- W2Mo3Ni in Cm: DFT (PBEsol) electronic density of states near the Fermi level (within about 0.2 eV) 0.854 states/eV per atom
- SnGeTe4 in P-42c: r2SCAN meta-GGA (remark: doubtful: it relaxed to a cell whose proportions differ from the given one's by over 8%) lowest ω_opt(Γ) (< 0 if imaginary) 33.63 cm⁻¹
- InCrBF6 in P1, parallel spins: revPBE0 highest spin moment of any atom 3.682 Bohr magnetons
- Ir2AgCu4 in R3m: SevenNet-0 (machine-learned potential) bulk modulus K 157 GPa
- NbMo2SiN2 in P4mm: HSE06 hybrid DFT (remark: doubtful: it includes the strain energy of another functional's geometry) formation energy -0.16 eV per atom
- bismuth oxide fluoride in R-3m: r²SCAN+D3(BJ) volume per atom 15.3 Å³/atom; vs observed: BiOF (P4/nmm): volume 14.57 Å³/atom (diffraction)
- Mn6Te5S in R32: HSE06 hybrid DFT (remark: not the ground state; doubtful: it relaxed to a cell whose proportions differ from the given one's by over 8%) highest spin moment of any atom 4.675 Bohr magnetons
- Pt2Si3 in P63/mmc, at 4 GPa: r2SCAN meta-GGA volume per atom 15.6 Å³/atom
- Ag7Al in Pmmm: GFN1-xTB (tight binding) (remark: doubtful: it relaxed to a cell whose proportions differ from the given one's by over 8%) lowest ω_opt(Γ) (< 0 if imaginary) 54.89 cm⁻¹
- cadmium thioindate in R-3m: r²SCAN+D3(BJ) formation energy -0.79 eV per atom
- Mn6Ga2C in Fm-3m: PET-OMat-S (machine-learned potential) second-order elastic constant C44 103.3 GPa, Hill-averaged Poisson ratio 0.204, polycrystalline longitudinal sound velocity 4.899 km/s, transverse wave speed cT in a polycrystalline solid 2.987 km/s, elastic Debye temperature θD 436.2 K
- Nb6Mo5Ni in Immm: DFT (PBEsol) (remark: without LO-TO splitting) highest optical phonon frequency at Γ 253 cm⁻¹
- Pt6InGe in Fmmm: r2SCAN meta-GGA volume per atom 15.8 Å³/atom
- VIr in Pm-3m: r2SCAN meta-GGA total magnetic moment per atom 0.95 Bohr magnetons per atom
- V2Ag5 in I4/mmm, at the lattice parameters of Ti2Ag5: DFT (PBEsol) electronic density of states near the Fermi level (within about 0.2 eV) 0.905 states/eV per atom
- HfGe in Pnma, at the lattice parameters of HfSi: DFT (PBEsol) elastic Debye temperature θD 357.6 K
- Nb3MoCu2Al6 in P3m1, [11-20], [0001] shear strain component = +3%: r2SCAN meta-GGA electronic density of states near the Fermi level (within about 0.4 eV) 0.309 states/eV per atom, elastic strain energy 4.881 meV/atom, τ 3.498 GPa
- Fe3PtCo4 in P4/mmm: PET-OMat-S (machine-learned potential) modulus of rigidity (Hill average) 69.87 GPa, polycrystalline Young's modulus (Hill) 186.7 GPa, Hill-averaged Poisson ratio 0.336, polycrystalline longitudinal sound velocity 5.228 km/s, transverse wave speed cT in a polycrystalline solid 2.596 km/s, elastic Debye temperature θD 379.1 K
- BaBiLiSSe2 in Cmcm: SevenNet-l3i5+D3(BJ) (machine-learned potential) volume per atom 25.8 Å³/atom
- HfMnIr in Imma: BLYP electronic density of states near the Fermi level (within about 0.2 eV) 0.902 states/eV per atom, highest spin moment of any atom 2.064 Bohr magnetons
- Nb3Co2NiSi3 in P3m1: PBEsol+SOC electronic density of states near the Fermi level (within about 0.2 eV) 0.459 states/eV per atom
- CaPbHgO2Cl2 in Cm: HSE06 hybrid DFT mean distance d_avg of the 3 nearest atoms from the Ca site 2.374 angstrom
- B2 TiRu in Pm-3m: MACE-MPA-0 (machine-learned potential) polycrystalline longitudinal sound velocity 6.580 km/s, transverse wave speed cT in a polycrystalline solid 3.465 km/s, elastic Debye temperature θD 472.3 K
- ZrPtSi in Pnma, under uniaxial strain of +2% in the [001] direction: r²SCAN+SOC elastic strain energy 5.722 meV/atom, uniaxial stress (tension positive) 5.453 GPa
- HfZr3Ni2Ge2Si2 in Cm, at 5 GPa: r²SCAN+rVV10 electronic density of states near the Fermi level (within about 0.2 eV) 0.535 states/eV per atom
- NbRu2RhAl2 in P4mm: DFT-LDA electronic density of states near the Fermi level (within about 0.2 eV) 0.501 states/eV per atom
- SiH3BrClF in Pnma: r²SCAN+D3(BJ) crystal density 2.159 g/cm3, mean nearest-neighbour (NN) spacing 1.688 angstrom, unit cell dimension a 9.612 angstrom, unit-cell edge length b 6.867 angstrom, lattice parameter c 7.713 angstrom, mean distance d_avg of the 3 nearest atoms from the Si site 1.474 angstrom
- zinc orthosilicate phase II, under uniaxial strain of -2% in the [001] direction: DFT (PBEsol) electron effective mass 0.33 m_0
- Cs2MoF5 in P4/mmm: DFT (PBEsol) volume per atom 22.2 Å³/atom
- Fe7Pt2Co5 in P4/mmm, at 3 GPa: DFT (PBEsol) unit cell dimension a 2.712 angstrom, lattice parameter c 21.89 angstrom, crystal density 11.09 g/cm3, mean nearest-neighbour (NN) spacing 2.438 angstrom, minimum distance from Pt to its nearest neighbors 2.647 angstrom, longest Pt bond length in the first coordination shell 2.712 angstrom
- CsScSe2 in C2/c: HSE06 hybrid DFT theoretical energy band gap 2.99 eV
- FeCo2Ga in P4/mmm: DFT (PBEsol) unit cell dimension a 3.939 angstrom, lattice parameter c 2.891 angstrom, crystal density 9.013 g/cm3, mean nearest-neighbour (NN) spacing 2.443 angstrom